First-principles data

InGaAlPAs2 [Cm] by LDA => volume 23.0 A^3/atom
ScInAu2O6 [P2/m] by GGA-PBEsol => volume 13.0 A^3/atom
GeSi5 [P3m1], (0001) plane strained biaxially by -1.5% by r²SCAN => volume 20.0 A^3/atom
Ni4Mn3Cu [Fmm2] by PET-OMat-S (machine-learned potential) => volume 11.8 A^3/atom
InAl6Sb3As4 [C2/m] by HSE06 => volume 21.0 A^3/atom
Sr2Au3Ge [R-3m] by HSE06 => volume 23.0 A^3/atom
SiGe4C [P3m1], under uniaxial strain of +0.75% in the [1-100] direction by r²SCAN+SOC => volume 18.8 A^3/atom
Cs2LiInCl6 [P-3m1] by r²SCAN+D3(BJ)-ATM => volume 28.3 A^3/atom [experiment: Cs2LiInCl6 (R-3m): volume = 28.02 Å³/atom (diffraction)]
MgCrO4 [Cmcm] by PET-OMAD-S (machine-learned potential) => volume 12.1 A^3/atom [experiment: volume = 11.78 Å³/atom (diffraction)]
Na3SeH [Pm-3m] by HSE06 => volume 18.4 A^3/atom
ordered Zr2As0.25P0.75 [I4mm] by MACE-MPA-0 (machine-learned potential) => volume 18.3 A^3/atom
GdPdZn2Al [Imm2] by r²SCAN => volume 18.4 A^3/atom
monoclinic CaC2-II by optB88-vdW => volume 16.1 A^3/atom [experiment: CaC2 (P-1): volume = 16.32 Å³/atom (diffraction)]
L12 Pt3Ag, under uniaxial strain of +1% in the [110] direction by r²SCAN => volume 15.7 A^3/atom [experiment: unstrained Pt3Ag (Pm-3m): volume = 14.83 Å³/atom (diffraction)]
ordered CuGa0.5Al0.5Se2 [I-4] by WC => volume 22.0 A^3/atom
MoPd [Pmma] by HSE06 => volume 14.8 A^3/atom